Computed values

Zn₃Ca₂O₅ [R-3m]
functional: rigid-ion Morse (force field)
remark: without LO-TO splitting
maximum zone-center phonon frequency (no LO-TO splitting): 692 cm^-1

Cu₂MgSiS₂Se₂ [C2]
functional: DFT-r2SCAN
Se–neighbour distance averaged over the 4 closest atoms: 2.435 angstrom

OsP₄ [C222₁]
functional: SevenNet-0 (machine-learned potential)
Voigt–Reuss–Hill shear modulus: 35.00 GPa
polycrystalline Young's modulus (Hill): 97.79 GPa
isotropic Poisson ratio (VRH): 0.397
isotropic aggregate VP: 5.562 km/s
transverse acoustic velocity vT in polycrystalline form: 2.300 km/s
elastic Debye temperature θD: 309.0 K

AgRhMg₄ [P4/mmm], under 1.5 GPa
functional: HISS+SOC
atomic volume: 17.7 Å3/atom

Bi₂Ag₃K₃ [R-3m]
functional: DD-r2SCANH+SOC
calculated minimum direct energy gap: 1.457 eV

PdNiRh₄La₂B₂ [I4/mmm], -3% strain applied along the [001] axis
functional: DFT-r2SCAN
electronic density of states near the Fermi level (within about 0.2 eV): 0.136 states/eV per atom
energy difference ΔE with respect to the unstrained lattice: 9.835 meV atom⁻¹
uniaxial stress σ (positive in tension): -7.005 GPa

ordered Ga₀.₇₅Al₀.₂₅P₀.₅Sb₀.₅ [Cmm2], +1.5% strain applied along the [001] axis
functional: DFT-HSE06
calculated minimum direct energy gap: 0.928 eV
energy difference ΔE with respect to the unstrained lattice: 1.416 meV atom⁻¹
uniaxial stress σ (positive in tension): 1.252 GPa

CuNa₂RbS₂ [I4/mmm]
functional: DFT-HSE06
atomic volume: 27.4 Å3/atom

Mo₅Cu [Cmmm]
functional: r2SCAN+SOC
electronic density of states near the Fermi level (within about 0.2 eV): 0.958 states/eV per atom

AlSb [F-43m], -1% strain applied along the [110] axis
functional: DFT-r2SCAN
calculated energy gap: 1.40 eV
lab value: unstrained AlSb (F-43m): band gap = 1.6 eV

D022 Al₃Ta, -1% (001) biaxial strain
functional: DFT-HSE06
remark: without LO-TO splitting
maximum zone-center phonon frequency (no LO-TO splitting): 379 cm^-1

CuRh₂Mo [Pmmm]
functional: DFT-PBEsol
lowest zone-centre optic mode frequency (negative when imaginary): 134.9 cm^-1
e-ph coupling constant: 0.414
average distance an electron travels between collisions at 300 K: 7.152 nm

ordered Mg₀.₂Cd₀.₄Zn₀.₄Te [Imm2]
functional: HISS
calculated energy gap: 2.34 eV

In₂Zn₂LaBa [P-3m1]
functional: r2SCAN+SOC
electronic density of states near the Fermi level (within about 0.4 eV): 0.421 states/eV per atom

Ga₂IrSc [Cmcm], +1.5% strain applied along the [010] axis
functional: DFT-PBEsol
remark: without LO-TO splitting
maximum zone-center phonon frequency (no LO-TO splitting): 239 cm^-1

GaCdAsSe [R3m], lattice fixed to that of CdGaAsS
functional: DFT-PBEsol
calculated energy gap: 0.50 eV